{"compound": "ZrSi2(110)", "space_group": "Cmcm", "system": "outer planes as cut: Si/Si/Si/Zr at depths of 0.0/0.4/1.1/1.6 Å, axes: 3.7 × 14.8 × 3.7 Å", "method": "RPBE//rev-vdW-DF2", "remark": "not checked against measurements", "work function Φ [eV]": 4.83, "measured": "ZrSi2 (Cmcm): work function 3.9 eV (approximate mid-value of reported values)"}
{"compound": "Mo(110) with 25% of its top-layer atoms replaced by Mg", "method": "PBEsol", "remark": "the added element's arrangement is assumed", "work function Φ [eV]": 4.39}
{"compound": "carbon adsorbed on Ir(111) at a coverage of 0.25 monolayer", "method": "PBEsol", "remark": "the added element's arrangement is assumed", "work function Φ [eV]": 5.72}
{"compound": "RhAl(100)", "space_group": "Pm-3m", "system": "outer planes as cut: Rh/Al/Rh/Al at depths of 0.0/1.5/3.0/4.5 Å", "method": "rev-vdW-DF2", "remark": "not checked against measurements", "work function Φ [eV]": 4.72}
{"compound": "CuAl(111)", "space_group": "C2/m", "system": "outer planes as cut: Al2/Cu2/Al2/Cu at depths of 0.0/0.4/0.7/1.5 Å, axes: 12.1 × 4.1 × 6.9 Å", "method": "RPBE//rev-vdW-DF2", "remark": "not checked against measurements", "work function Φ [eV]": 4.17}
{"compound": "Ni2Al3", "space_group": "P-3m1", "system": "(01-11) surface, outer planes as cut: Al/Al/Ni/Al at depths of 0.0/1.1/1.4/1.9 Å, axes: 4.0 × 4.0 × 4.9 Å", "method": "RPBE//rev-vdW-DF2", "remark": "not checked against measurements", "work function Φ [eV]": 4.46}
{"compound": "RuAl", "space_group": "Pm-3m", "system": "(401) surface, unreconstructed, vicinal to Al-ended (100), lowest-energy edge termination in PBEsol at midway chemical potentials, whose least coordinated atom is Al with 6 neighbours, with 0.5 more Al atoms per period than the crystal and its terraces would have", "method": "r²SCAN+rVV10 on rescaled PBEsol geometries", "remark": "not checked against measurements", "work function Φ [eV]": 3.72}
{"compound": "VAl3", "space_group": "I4/mmm", "system": "(110) surface, outer planes as cut: Al2/AlV/Al2/AlV at depths of 0.0/1.3/2.7/4.0 Å, axes: 3.8 × 3.8 × 8.3 Å", "method": "rev-vdW-DF2", "remark": "not checked against measurements", "work function Φ [eV]": 4.06}
{"compound": "Ag(111) under 1.5% of biaxial compression", "method": "RPBE", "work function Φ [eV]": 4.27}
{"compound": "Ni2Si(100)", "space_group": "Pnma", "system": "outer planes as cut: Ni/Ni/Si/Si at depths of 0.0/0.6/0.9/1.2 Å, axes: 5.0 × 3.7 × 7.0 Å", "method": "optB88-vdW//rev-vdW-DF2", "remark": "not checked against measurements", "work function Φ [eV]": 5.03, "measured": "Ni2Si (Pnma): work function 4.79 eV (polycrystal)"}
{"compound": "NbAl3(103)", "space_group": "I4/mmm", "system": "outer planes as cut: Al/Al/Al/Nb at depths of 0.0/0.6/1.2/1.7 Å, axes: 3.8 × 3.8 × 8.6 Å", "method": "r²SCAN+rVV10//rev-vdW-DF2", "remark": "not checked against measurements", "work function Φ [eV]": 3.91}
{"compound": "NiSi2(311)", "space_group": "Fm-3m", "system": "outer planes as cut: Si/Si/Ni/Si at depths of 0.0/0.8/1.2/1.6 Å", "method": "RPBE//rev-vdW-DF2", "remark": "not checked against measurements", "work function Φ [eV]": 4.66, "measured": "NiSi2 (Fm-3m): work function 5.03 eV"}
{"compound": "TiN(221)", "space_group": "Fm-3m", "system": "miscut from nitrogen-terminated (111), not reconstructed, second most favorable edge in PBEsol at the middle of the chemical potential range, most undercoordinated atom N with 2 neighbors, 0.33 N atoms per period above the bulk-plus-terrace count", "method": "LDA on rescaled PBEsol geometries", "remark": "not checked against measurements", "work function Φ [eV]": 7.54, "measured": "TiN (Fm-3m): work function 4.5 eV (approximate value)"}
{"compound": "IrSi(102)", "space_group": "Pnma", "system": "outer planes as cut: Ir/Si/Si/Ir at depths of 0.0/0.1/0.4/0.5 Å, axes: 5.6 × 3.3 × 6.3 Å", "method": "rev-vdW-DF2", "remark": "not checked against measurements", "work function Φ [eV]": 5.13, "measured": "IrSi (Pnma): work function 5.08 eV (photoemission in UHV)"}
{"compound": "H/Ru(0001) (1 ML, fcc hollow)", "method": "RPBE on r²SCAN+rVV10 geometries", "work function Φ [eV]": 4.84}
{"compound": "Cu", "space_group": "Fm-3m", "system": "crystal surface cut parallel to the (11 9 -1) plane, non-reconstructed, misoriented from the (110) plane", "method": "LDA on rescaled PBEsol geometries", "remark": "not checked against measurements", "work function Φ [eV]": 4.75}
{"compound": "CoSi2", "system": "(153) surface, fluorite structure, unreconstructed, terrace ending in a whole Si-Co-Si layer, vicinal to (111), lowest-energy edge termination in PBEsol at midway chemical potentials, whose least coordinated atom is Si with 5 neighbours, with 1 more Si atom per period than the crystal and its terraces would have", "method": "PBEsol", "remark": "not checked against measurements", "work function Φ [eV]": 4.90}
{"compound": "Al3Sc", "system": "(243) surface, L12 structure, unreconstructed, vicinal to (111), lowest-energy edge termination in PBEsol at midway chemical potentials, whose least coordinated atom is Sc with 6 neighbours, with 0.33 more Sc atoms per period than the crystal and its terraces would have", "method": "RPBE on rescaled PBEsol geometries", "remark": "not checked against measurements", "work function Φ [eV]": 3.64}
{"compound": "PdAl", "space_group": "P213", "system": "(110) surface, outer planes as cut: AlPd/Pd/Pd/AlPd at depths of 0.0/0.7/1.0/1.7 Å", "method": "optB88-vdW//rev-vdW-DF2", "remark": "not checked against measurements", "work function Φ [eV]": 4.70}
{"compound": "NiSi(101)", "space_group": "Pnma", "system": "outer planes as cut: Ni/Ni/Ni/Ni at depths of 0.0/0.1/1.4/1.5 Å, axes: 5.2 × 3.4 × 5.6 Å", "method": "rev-vdW-DF2", "remark": "not checked against measurements", "work function Φ [eV]": 4.31, "measured": "NiSi (Pnma): work function 4.82 eV"}
{"compound": "NbSi2(10-11)", "space_group": "P6422", "system": "outer planes as cut: NbSi/Si/Si2/Si at depths of 0.0/0.5/1.2/1.8 Å", "method": "RPBE//rev-vdW-DF2", "remark": "not checked against measurements", "work function Φ [eV]": 3.87, "measured": "NbSi2 (P6222): work function 4.2 eV"}
{"compound": "RuSi", "space_group": "Pm-3m", "system": "(210) surface, outer planes as cut: Si/Ru/Si/Ru at depths of 0.0/0.7/1.3/2.0 Å", "method": "RPBE//rev-vdW-DF2", "remark": "not checked against measurements", "work function Φ [eV]": 4.49}
{"compound": "Rh2Si(111)", "space_group": "Pnma", "system": "outer planes as cut: Rh/Si/Si/Rh at depths of 0.0/0.6/0.8/0.9 Å, axes: 5.5 × 3.9 × 7.4 Å", "method": "rev-vdW-DF2", "remark": "not checked against measurements", "work function Φ [eV]": 4.69}
{"compound": "Ti(11-24)", "space_group": "P63/mmc", "system": "non-reconstructed, misoriented from the (0001) plane", "method": "LDA on rescaled PBEsol geometries", "remark": "not checked against measurements", "work function Φ [eV]": 3.51, "measured": "Ti (hcp, P63/mmc): work function 4.33 eV"}
{"compound": "W(110) with 25% of its top-layer atoms replaced by Ti", "method": "PBEsol", "remark": "the added element's arrangement is assumed", "work function Φ [eV]": 4.78}
{"compound": "NiAl(201)", "space_group": "Pm-3m", "system": "miscut from aluminum-terminated (100), not reconstructed, energetically preferred edge in PBEsol at the middle of the chemical potential range, most undercoordinated atom Al with 8 neighbors, 0.5 Al atoms per period short of the bulk-plus-terrace count", "method": "LDA on rescaled PBEsol geometries", "remark": "not checked against measurements", "work function Φ [eV]": 4.51, "measured": "NiAl (CsCl structure (B2), Pm-3m): work function 4.81 eV ((110) face, photoemission low-energy cutoff)"}
{"compound": "Mo3Si(211)", "space_group": "Pm-3n", "system": "outer planes as cut: Mo2/Mo2Si2/Mo2/Mo2 at depths of 0.0/0.5/1.0/2.0 Å", "method": "rev-vdW-DF2", "remark": "not checked against measurements", "work function Φ [eV]": 4.51}
{"compound": "Al", "space_group": "Fm-3m", "system": "crystal surface cut parallel to the (5 -1 1) plane, non-reconstructed, misoriented from the (100) plane", "method": "PBEsol", "remark": "not checked against measurements", "work function Φ [eV]": 4.25}
{"compound": "PtSi", "space_group": "Pnma", "system": "(011) surface, outer planes as cut: Si2/Si2/Pt2/Pt2 at depths of 0.0/1.0/1.9/2.2 Å, axes: 5.7 × 3.6 × 6.0 Å", "method": "RPBE//rev-vdW-DF2", "remark": "not checked against measurements; the surface reconstructs far from this termination", "work function Φ [eV]": 4.20, "measured": "PtSi (Pnma): work function 5.4 eV (approximate mid-value of reported values)"}
{"compound": "CuAl2(211)", "space_group": "I4/mcm", "system": "outer planes as cut: Al/Al/Al/Cu at depths of 0.0/0.1/0.4/0.7 Å, axes: 6.0 × 6.0 × 4.9 Å", "method": "RPBE//rev-vdW-DF2", "remark": "not checked against measurements", "work function Φ [eV]": 4.19}
{"compound": "CoSi(201)", "space_group": "P213", "system": "outer planes as cut: Co/Co/Si/Si at depths of 0.0/0.2/0.3/0.6 Å", "method": "RPBE//rev-vdW-DF2", "remark": "not checked against measurements", "work function Φ [eV]": 4.26, "measured": "CoSi (P213): work function 4.87 eV (polycrystal)"}
{"compound": "WSi2", "system": "crystal surface cut parallel to the (1 1 -1) plane, C11b structure, unreconstructed, vicinal to (110), lowest-energy edge termination in PBEsol at midway chemical potentials, whose least coordinated atom is Si with 5 neighbours, with 1 more Si atom per period than the crystal and its terraces would have", "method": "PBEsol", "remark": "not checked against measurements", "work function Φ [eV]": 4.42}